DFT results

- TaP (P-6m2): optB88-vdW K0 198 GPa; vs expt.: TaP (I41md): bulk modulus = 225 GPa (synchrotron XRD in a diamond anvil cell)
- Mg3ZnSe4 (Cmmm): r²SCAN (remark: without LO-TO splitting) top zone-centre optical mode 321 1/cm